Calculated properties

Task: estimate the HSE06@PBE result for 2H-LiNbS$_2$ (at 4 GPa).
Answer: calculated energy band gap 1.09 eV

Task: estimate the PBE0@PBE result for Ga2AsBr (#160) (remark: doubtful: the step to a band edge, which was taken from another method's bands, may not hold here).
Answer: calculated energy band gap 2.39 eV

Experimentally, ZnF2 (P42/mnm) has a band gap of 7.0 eV.
Q: What does PBEsol0 give for rutile ZnF2 (P42/mnm)?
A: The calculated energy band gap is 6.62 eV.

Task: estimate the HSE06 result for rhombohedral BiAsSeTe$_2$ (No. 160) (with the lattice vectors of BiSbSeTe$_2$).
Answer: calculated energy band gap 0.32 eV

Task: estimate the GW (G₀W₀@PBE) result for cubic CsPbCl3 (Pm-3m).
Answer: calculated energy band gap 3.10 eV

Task: estimate the PBE result for a sheet of Sn2SeS3 (+1.5% biaxial strain in its plane).
Answer: calculated energy band gap 1.27 eV

Q: What does PBEsol give for InGaAl4N6 (P3m1) (+1.5% biaxial strain in the (0001) plane, other dimensions held)?
A: The calculated energy band gap is 1.44 eV.

Q: What does HSE06 give for orthorhombic GaAlPSb (No. 25) (with the lattice vectors of GaAlAsSb) (remark: doubtful: the step to a band edge, which was taken from another method's bands, may not hold here)?
A: The calculated energy band gap is 0.82 eV.

In the lab, CdS (F-43m) shows a band gap of 2.4 eV (sphalerite).
Task: estimate the HSE06 result for zinc-blende cadmium sulphide.
Answer: calculated energy band gap 2.03 eV

Experiment gives unstrained ZnTe (F-43m) a band gap of 2.26 eV (bulk).
Task: estimate the GW (G₀W₀@PBE) result for ZnTe (F-43m) (+1% biaxial strain in the (111) plane).
Answer: calculated energy band gap 1.81 eV

Task: estimate the PBE result for an isolated sheet of AlBAs$_2$.
Answer: calculated energy band gap 1.31 eV

Task: estimate the r2SCAN result for orthorhombic SrAg$_2$ZrSe$_4$ (No. 35) (with the lattice vectors of SrAg$_2$ZrTe$_4$).
Answer: calculated energy band gap 1.49 eV

Task: estimate the HSE06 result for tetragonal Be$_3$CaO$_4$ (No. 121).
Answer: calculated energy band gap 6.77 eV

Task: estimate the r2SCAN result for NbMoCN (P3m1) (-2.4% biaxial strain in the (0001) plane).
Answer: calculated energy band gap 0.00 eV

Task: estimate the PBEsol result for cubic NdVO$_3$ (No. 221).
Answer: calculated energy band gap 0.00 eV

Q: What does HSE06 give for orthorhombic WSeO$_6$ (No. 35) (with the lattice vectors of WMoO$_6$)?
A: The calculated energy band gap is 0.93 eV.

Q: What does LDA (VWN) give for cubic ZrScAuGa (No. 216)?
A: The calculated energy band gap is 0.00 eV.

Task: estimate the mBJ result for trigonal Cd$_3$ZnS$_2$Se$_2$ (No. 156).
Answer: calculated energy band gap 2.12 eV

Q: What does HSE06@PBE give for trigonal Mg$_3$Cd$_3$SeTe$_5$ (No. 156) (applied [11$\bar{2}$0]–[1$\bar{1}$00] shear of +4.5%)?
A: The calculated energy band gap is 1.74 eV.

When unstrained Si3N4 (P31c) is measured, the optical gap is 5.6 eV (powder, diffuse reflectance edge).
Q: What does LDA give for trigonal Si$_3$N$_4$ (silicon nitride) (No. 159) (with the lattice vectors of Ge$_3$N$_4$)?
A: The calculated energy band gap is 3.23 eV.

Task: estimate the HSE06@PBE result for cubic K$_2$TeCl$_6$ (potassium hexachlorotellurate) (No. 225) (with the lattice vectors of Tl$_2$TeCl$_6$).
Answer: calculated energy band gap 2.96 eV

Task: estimate the HSE06 result for cubic Pt$_2$AlO$_4$ (No. 227).
Answer: calculated energy band gap 0.00 eV

Task: estimate the HSE06@PBE result for trigonal ordered AlAs$_{0.5}$P$_{0.5}$ (No. 156) (+1.5% (10$\bar{1}$0) biaxial strain).
Answer: calculated energy band gap 2.18 eV

Task: estimate the LDA result for HfAu2 (I4/mmm).
Answer: calculated energy band gap 0.00 eV